formula	space group	system	method	remark	calculated lowest direct band-gap energy E_dir [eV]	experimental value
AlInN2	#156	-	LDA	-	1.136	Al0.5In0.5N (alloy, wurtzite, P63mc): optical gap = 2.56 eV (film, sputtered on sapphire, degenerate n-type 10^20-10^21 cm-3, Burstein-Moss shifted)
AgLiF2	#31	-	PBE+D3	-	1.759	-
HgCd2MgSe4	#8	-	HSE06@PBE	-	1.443	-
SiO2	#5	-	HSE06@PBE	-	7.618	SiO2 (P42/mnm): optical gap = 8.75 eV (single crystal, 290 K, optical absorption threshold)
Ta2LaYO8	#5	-	HSE06@PBE	-	6.066	-
Zn3CdS3Se	#160	+1% (0001) biaxial strain	HSE06@PBE	-	2.450	-
ZnMgO2	#115	-	GW (G0W0@PBE)	-	3.919	ZnMgO2 (alloy, P63mc): band gap = 4.5 eV (film)
InRbCs2F6	#225	-	HSE06@PBE	-	7.614	-
In5BP6	#8	-	LDA	-	0.512	-
CdZnSSe	P3m1	+2% biaxial strain in the (0001) plane	HSE06@PBE	-	1.474	Cd0.5Zn0.5S0.5Se0.5 (wurtzite, P63mc): band gap = 2.43 eV (film, 300 K, optical transmission)
LiSb2NbO6	#99	-	LDA	-	1.065	-
TaYO4	#65	-	r²SCAN	-	3.170	TaYO4 (C2/c): optical gap = 5.0 eV (single crystal, absorption edge from Tauc plots of polarized transmittance)
ZnLi6O4	#137	+1.5% (001) biaxial strain, out-of-plane dimension fixed	HSE06@PBE	-	5.127	-
Ga3TeSeS	-	nanosheet	GLLB-SC	-	2.782	-
SnSi3	#31	-	HSE	-	0.823	-
CaMgF4	Cmc21	-	GGA-PBE	-	6.729	-
ScB5P6	#38	using the AlB5P6 cell parameters	optB88-vdW	doubtful: the gap is so narrow that the bands may be crossed or inverted	0.509	-
ZrO2	#137	+1% uniaxial strain parallel to [001]	GW (G0W0@LDA)	-	5.881	ZrO2 (tetragonal, P42/nmc): smallest direct gap = 5.87 eV (film, nanostructure, 5 nm layers in Al2O3 nanolaminate, Al2O3 absorption subtracted, optical transmission and reflection)
HfSSe	P21/m	+0.8% uniaxial strain along [001]	LDA	-	0.534	-
CdSnO3	C2/m	-3% biaxial strain in the (001) plane	GGA-PBEsol	-	0.579	unstrained CdSnO3 (Pnma): band gap = 3.0 eV (powder)
pyrite-type MgTe2	-	-1.5% (111) biaxial strain	HSE06@PBE	-	1.743	-
anatase (TiO2)	-	-	PBE0	-	4.650	smallest direct gap = 3.98 eV (anatase, experiment quoted from earlier work)
LaLi3PAs	#156	-	GW (G0W0@PBE)	-	1.365	-
LaAgNCl	#160	+3% (0001) biaxial strain, out-of-plane dimension fixed	r²SCAN+D3(BJ)	-	2.562	-